Ni by DFT-r2SCAN -> mean atomic volume 10.6 A^3/atom; vs measured: volume 10.94 Å³/atom (diffraction)
rhombohedral InGaAl2P4 (R3m), (0001) in-plane biaxial strain of -2% by GFN1-xTB (tight binding) -> mean atomic volume 22.1 A^3/atom